Calculated properties

monoclinic CsNSb (C2/m, no. 12) by HSE06 (remark: doubtful: it relaxed to a cell whose proportions differ from the given one's by over 8%) => average DOS within approximately ±0.4 eV of the Fermi level 0.526 states/eV per atom
orthorhombic Al4Fe4GaZn3 (Imm2, no. 44) by r²SCAN => average DOS within approximately ±0.4 eV of the Fermi level 0.771 states/eV per atom
orthorhombic C2Ge6Si7Sn (Imm2, no. 44) by GFN1-xTB (tight binding) => average DOS within approximately ±0.4 eV of the Fermi level 0.260 states/eV per atom
TiSnPt3Se10 (P3m1), at 1.5 GPa by OFR2 => average DOS within approximately ±0.4 eV of the Fermi level 0.238 states/eV per atom
tetragonal Hf4Si4TaW3 (I-42m, no. 121), under biaxial strain of -2.25% in the (001) plane by WC (remark: doubtful) => average DOS within approximately ±0.4 eV of the Fermi level 0.450 states/eV per atom
tetragonal MoV2 (I4_1/amd, no. 141) by LDA => average DOS within approximately ±0.4 eV of the Fermi level 0.884 states/eV per atom
YScHf2Ag2 (P-1) by HSE06 => average DOS within approximately ±0.4 eV of the Fermi level 0.616 states/eV per atom, excess enthalpy over a mechanical mixture of Cmcm ScHfAg and Cmcm YHfAg 10.17 meV atom⁻¹
pyrite-type IrO2 by LDA => average DOS within approximately ±0.4 eV of the Fermi level 0.599 states/eV per atom
Pt5Se6Te4 (P3m1) by r²SCAN => average DOS within approximately ±0.4 eV of the Fermi level 0.310 states/eV per atom
tetragonal CuLiPd6Pt4 (I4/mmm, no. 139) by HSE06 => average DOS within approximately ±0.4 eV of the Fermi level 0.845 states/eV per atom, excess enthalpy over a mechanical mixture of P4/mmm Pt2Pd3Cu and P4/mmm Pt2Pd3Li -7.619 meV atom⁻¹
monoclinic NbPtSe8Sn2 (P2/m, no. 10) by r²SCAN => average DOS within approximately ±0.4 eV of the Fermi level 0.298 states/eV per atom
TiSn3Se8 (P2/m), +2.4% uniaxial strain along [100] by r2SCAN+D3(BJ) => average DOS within approximately ±0.4 eV of the Fermi level 0.231 states/eV per atom, E_strained − E_unstrained 4.181 meV atom⁻¹, σ (uniaxial, tension positive) 2.153 GPa
cubic Ga4Mn (Im-3m, no. 229), under biaxial strain of +1% in the (111) plane by GGA-PBEsol => average DOS within approximately ±0.4 eV of the Fermi level 0.411 states/eV per atom, frequency of the highest optical mode at Γ in the computed cell 351.2 cm⁻¹, largest single-site spin moment (m_max) 1.085 μB, E_strained − E_unstrained 2.238 meV atom⁻¹, average in-plane stress (tensile positive) 2.122 GPa [measured: Ga4Mn (Im-3m): ordered moment 0.8 μB (for Mn, at 1.5 K, by neutron powder diffraction, on a polycrystal)]
trigonal Cd5Se5SnTe (P3m1, no. 156) by HSE06 => average DOS within approximately ±0.4 eV of the Fermi level 0.102 states/eV per atom
trigonal CMoNTi (P31m, no. 157) by HSE06 => average DOS within approximately ±0.4 eV of the Fermi level 0.355 states/eV per atom
monoclinic wolframite-type CuO4W by GGA-PBEsol (remark: not the ground state; doubtful: two programs disagree under PBEsol) => average DOS within approximately ±0.4 eV of the Fermi level 0.325 states/eV per atom, spin polarization ratio near the Fermi energy -44.63 %